Computed values

Task: estimate the MACE-MPA-0 (machine-learned potential) result for LiAg2Al (space group #123).
Answer: compression modulus 63 GPa

Q: What does GLLB-SC give for a nanosheet of PtPdSe2S2?
A: The effective mass of electrons is 0.61 m_e.

Q: What does WC give for SnHf3Se8 (space group #81)?
A: The theoretical Eg (direct) is 1.508 eV.

When unstrained ZnSnF6 (R-3) is measured, the volume is 13.55 Å³/atom (diffraction).
Task: estimate the r²SCAN+rVV10 result for zinc hexafluorostannate (ZnSnF6) (space group #6) (biaxially strained by -4.5% in the (100) plane).
Answer: cell volume per atom 11.7 Å³/atom

Task: estimate the rigid-ion Morse (force field) result for scandium aluminate (ScAlO3) (space group #155) (+0.5% axial strain in the [0001] direction).
Answer: elastic strain energy 0.230 meV/atom and uniaxial normal stress (compression negative) 1.455 GPa

When HfN (Fm-3m) is measured, the C11 is 679 GPa (rock salt) and the Poisson's ratio is 0.25 (cubic).
Q: What does DFT-PBEsol give for rock-salt HfN (space group Fm-3m) (remark: doubtful)?
A: The elastic constant C11 is 657.0 GPa, the Voigt-Reuss-Hill Poisson ratio ν_VRH is 0.257 and the longitudinal sound velocity vl (polycrystalline) is 6.073 km s⁻¹.

Q: What does DFT-r2SCAN give for MgCd2GeO4 (space group #156) (remark: doubtful: it includes the strain energy of another functional's geometry)?
A: The ΔEf is -1.44 eV/atom.

Experiment gives unstrained NaSbO3 (R-3) a volume of 12.92 Å³/atom (diffraction).
Task: estimate the DFT-PBE result for ilmenite NaSbO3 (space group R-3) (+1.2% biaxial strain in the (0001) plane).
Answer: cell volume per atom 13.9 Å³/atom

Task: estimate the MACE-MPA-0 (machine-learned potential) result for Ir2PtCuAl8 (space group #21) (-1.2% axial strain in the [001] direction).
Answer: elastic strain energy 1.287 meV/atom and uniaxial normal stress (compression negative) -2.167 GPa

Q: What does DFT-PBE give for a nanosheet of ordered W0.5Mo0.5Te2 (strained +1.6% along both in-plane axes) (remark: doubtful: the k-points may have missed a band edge, or a crossing of bands)?
A: The electron affinity χ is 3.90 eV.

In experiments on LaBr3 (P63/m), the band gap is 5.9 eV.
Q: What does DFT-HSE06 give for hexagonal LaBr3 (space group P63/m)?
A: The theoretical Eg (direct) is 4.558 eV.

Q: What does MACE-MPA-0 (machine-learned potential) give for IrNiSi2 (space group #31)?
A: The compression modulus is 191 GPa.